Computed values

When rock-salt TiC is calculated with MEAM (force field), the cell volume per atom is 11 Å³/atom. In experiments on it, the volume is 10.13 Å³/atom (diffraction).
When Ga4TeSe2S (P3m1, trigonal) is calculated with PBE+D3(BJ), the cell volume per atom is 25 Å³/atom.
When Au2PbPSb (Amm2, orthorhombic) (uniaxial strain ε = +2.4% along [010]) is calculated with PET-OMAD-S (machine-learned potential), the cell volume per atom is 26 Å³/atom.
We ran PBE+D3(BJ) on SnZnO2 (P4mm) (at 1 GPa) and found that its cell volume per atom is 15 Å³/atom.
We ran DFT-PBE on Sn2Si5Ge (P3m1, trigonal) (uniaxial strain ε = -0.5% along [11-20]) and found that its cell volume per atom is 24 Å³/atom.
We ran MACE-MPA-0 (machine-learned potential) on RuIrNiSi6 (P3m1, trigonal) and found that its cell volume per atom is 15 Å³/atom.
We ran DFT-PBE on ZrGa2-type TiAl2 and found that its cell volume per atom is 16 Å³/atom. Experimentally, it has a volume of 16.09 Å³/atom (diffraction).
We ran MACE-MPA-0 (machine-learned potential) on WGeSiO6 (P2, monoclinic) and found that its cell volume per atom is 17 Å³/atom.
We ran PET-OMAD-S (machine-learned potential) on Mo2PtAg (Pmm2, orthorhombic) (uniaxial strain ε = +2% along [001]) and found that its cell volume per atom is 15 Å³/atom.
When SnSiO4 (C2, monoclinic) is calculated with MACE-MPA-0 (machine-learned potential), the cell volume per atom is 19 Å³/atom.
We ran DFT-PBEsol on Cr3GaB4 (Pmmm, orthorhombic) and found that its cell volume per atom is 9 Å³/atom.
We ran DFT-PBE on SiC (P3m1) and found that its cell volume per atom is 11 Å³/atom. Experiment gives SiC (27-layer polytype, R3m) a volume of 10.34 Å³/atom (diffraction).
We ran r2SCAN+D3(BJ) on ZnSc2O4 (Fd-3m) (-1% biaxial strain in the (001) plane) and found that its cell volume per atom is 12 Å³/atom.
We ran DFT-PBEsol on ThGa2 (P6/mmm) (-0.75% biaxial strain in the (0001) plane) and found that its cell volume per atom is 21 Å³/atom. As measured, unstrained ThGa2 (P6/mmm) has a volume of 22.17 Å³/atom (diffraction).
We ran DFT-r2SCAN on w-BN (P63mc, hexagonal) (+2% (0001) biaxial strain) and found that its cell volume per atom is 6 Å³/atom. When unstrained BN (F-43m) is measured, the volume is 5.91 Å³/atom (diffraction).
We ran PET-MAD-S 1.6+D3(BJ) (machine-learned potential) on As2Te3 (C2/m) and found that its cell volume per atom is 29 Å³/atom. When As2Te3 (C2/m) is measured, the volume is 28.25 Å³/atom (diffraction).
We ran SevenNet-0 (machine-learned potential) on BeHgZn2Te4 (C2, monoclinic) (+2.4% (001) biaxial strain) and found that its cell volume per atom is 30 Å³/atom.
When Zn3CdTe4 (P-43m, cubic) is calculated with DFT-r2SCAN, the cell volume per atom is 30 Å³/atom.
When InGaB2N4 (Amm2) is calculated with DFT-PBEsol, the cell volume per atom is 9 Å³/atom.
We ran DFT (LDA) on Cu4CoNiSn2 (Amm2, orthorhombic) (uniaxial strain ε = -1.2% along [001]) and found that its cell volume per atom is 13 Å³/atom.
When zinc-blende WN is calculated with PET-OMat-S (machine-learned potential), the cell volume per atom is 13 Å³/atom. As measured, WN (P-6m2) has a volume of 10.23 Å³/atom (diffraction).
We ran DFT-PBEsol on Zr4CP4 (I4/mmm, tetragonal) and found that its cell volume per atom is 24 Å³/atom.
When Mg4SnGeSi2N8 (P1) (-2% uniaxial strain along [001]) is calculated with MACE-MPA-0 (machine-learned potential), the cell volume per atom is 12 Å³/atom.
When Ge5S4Se (Immm, orthorhombic) is calculated with MACE-MPA-0 (machine-learned potential), the cell volume per atom is 21 Å³/atom.
When SnGe (P63/mmc) is calculated with DFT-PBEsol (remark: doubtful: it relaxed to a cell whose proportions differ from the given one's by over 8%), the cell volume per atom is 24 Å³/atom.
When SnSi3O8 (C2/m, monoclinic) (+2% (010) biaxial strain) is calculated with DFT-PBEsol, the cell volume per atom is 9 Å³/atom.
We ran CHGNet 0.3.0 (machine-learned potential) on YBaCuFeO5 (P4mm) (-1.2% biaxial strain in the (001) plane) and found that its cell volume per atom is 14 Å³/atom.
We ran PET-OMAD-S (machine-learned potential) on Ca4CCl4 (I4/mmm, tetragonal) and found that its cell volume per atom is 21 Å³/atom.
When rock-salt NbC (Fm-3m) (+2.25% biaxial strain in the (001) plane) is calculated with LAK, the cell volume per atom is 12 Å³/atom. Experiment gives unstrained NbC (Fm-3m) a volume of 11.16 Å³/atom (diffraction).
We ran GFN1-xTB (tight binding) on wurtzite GaP (+0.75% (0001) biaxial strain) and found that its cell volume per atom is 23 Å³/atom. Experiment gives unstrained GaP (F-43m) a volume of 20.24 Å³/atom (diffraction).
We ran DFT-PBE on Lu5Fe2B7 (Cmmm, orthorhombic) and found that its cell volume per atom is 15 Å³/atom.
When Ge7Si5 (P3m1, trigonal) (-1.5% (10-10) biaxial strain) is calculated with DFT-PBE, the cell volume per atom is 22 Å³/atom.